First-principles data

Q: What does PBEsol give for Na₂TaNbO₆ [R3̄]?
A: The cell volume per atom is 11.8 Å³/atom.

Task: estimate the r²SCAN result for YScAl₂O₆ [I4̄2m].
Answer: E_form -3.50 eV atom⁻¹

Task: estimate the PET-OMat-S (machine-learned potential) result for NaLiI₆O₁₆ [P4̄] (under biaxial strain of +1.6% in the (100) plane) (remark: doubtful: the cells may differ in a second way, such as a distortion that only some of them made, so their differences needn't come from the stated change).
Answer: elastic strain energy -0.819 meV per atom and mean biaxial stress (tension positive) 0.301 GPa

Task: estimate the B3LYP result for YSc₃InN₅ [I4mm].
Answer: calculated band gap 1.66 eV

Task: estimate the PBEsol result for Hf₃GeO₈ [Pmm2] (at 3 GPa).
Answer: cell volume per atom 10.5 Å³/atom

Q: What does r²SCAN give for a nanosheet of W₂Se₃S (isotropic in-plane strain of +1.2%) (remark: doubtful)?
A: The harmonic mean of the directional hole effective masses is 2.371 m_e.

Task: estimate the r²SCAN result for SnGe [R3̄m].
Answer: lattice constant a 4.333 Å, c 21.51 Å, density 5.452 g/cm3, average nearest-neighbor distance 2.627 Å, smallest first-neighbour distance of tin 2.650 Å and largest Sn–ligand distance in the first coordination shell 2.753 Å

Q: What does PBE give for Bi₂TaSbO₈ [Cm] (under biaxial strain of +1.5% in the (010) plane)?
A: The harmonic mean of the directional hole effective masses is 1.489 m_e.

Q: What does LDA give for Sr2TiMnSe6 [Fm-3m]?
A: The DOS near EF (about ±0.2 eV) is 0.484 states/eV per atom, the degree of spin polarisation around EF is 15.15 % and the maximum atom-resolved spin moment is 2.681 μ_B.

As measured, InAs (P63mc) has a highest zone-centre phonon of 217.2 cm⁻¹ (nanostructure, 78 K, Raman scattering).
Q: What does CHGNet 0.3.0 (machine-learned potential) give for wurtzite InAs [P63mc] (remark: without LO-TO splitting)?
A: The top zone-centre optical mode is 140 cm-1.

Task: estimate the SevenNet-l3i5 (machine-learned potential) result for Mg₃Zn₅O₈ [P3m1] (25% unlike-species pairs, P3m1 ordering).
Answer: energy measured from that of the P3m1 ordering with an unlike-pair fraction of 38% 1.841 meV per atom

Task: estimate the GFN1-xTB (tight binding) result for Ti₄GeC₃ [P4̄3m].
Answer: cell volume per atom 15.0 Å³/atom

Task: estimate the LDA result for GeZr₂TiO₈ [Pmm2] (using the HfZr₂TiO₈ cell parameters) (remark: doubtful).
Answer: harmonic mean of the directional hole effective masses 1.592 m_e

Task: estimate the PBE result for rock-salt silver(I) fluoride.
Answer: Fermi velocity averaged over the Fermi surface 2.001 10⁵ m/s

Q: What does PBEsol give for MgZnAs2O7 [C2]?
A: The electron effective mass m* is 0.34 m_e.

Q: What does PBE give for Au₄CuIn₂Sn [Pmm2] (remark: doubtful: it includes the strain energy of another functional's geometry)?
A: The E_form is -0.07 eV atom⁻¹.

Task: estimate the PBEsol result for MnNiP₂ [P3̄m1].
Answer: DOS near EF (about ±0.2 eV) 0.496 states/eV per atom, degree of spin polarisation around EF 11.47 % and maximum atom-resolved spin moment 1.751 μ_B

Task: estimate the PET-OMat-S (machine-learned potential) result for HfTiZr₂O₈ [I4̄2m] (under biaxial strain of +1.5% in the (110) plane).
Answer: elastic strain energy 2.113 meV per atom and mean biaxial stress (tension positive) 1.963 GPa

Q: What does PBE give for Ga₂Al₂Sb₃As [R3m]?
A: The Voigt–Reuss–Hill shear modulus is 28.18 GPa, the polycrystalline Young's modulus (Hill) is 71.02 GPa, the single-crystal elastic constant C11 is 89.50 GPa, the single-crystal elastic constant C12 is 32.75 GPa, the single-crystal elastic constant C13 is 24.90 GPa and the single-crystal elastic constant C33 is 99.83 GPa.

Q: What does SevenNet-0 (machine-learned potential) give for Ag₆InSn [P4/mmm]?
A: The E_form is -0.04 eV atom⁻¹.

Q: What does PBE give for Na2SnMoO6 [R-3]?
A: The wavenumber of the lowest-lying optical phonon at the Brillouin zone centre (negative if imaginary) is 71.02 cm-1.

Task: estimate the rev-vdW-DF2 result for GeSiC₂ [P6̄m2].
Answer: E_form 0.57 eV atom⁻¹

Q: What does PBEsol give for CuInGeSe₄ [I4̄] (under biaxial strain of +2% in the (001) plane)?
A: The elastic strain energy is 2.066 meV per atom.

Task: estimate the PBEsol result for ScInN₂ [C2/m] (+2% (001) biaxial strain, out-of-plane dimension fixed) (remark: doubtful).
Answer: elastic strain energy 13.11 meV per atom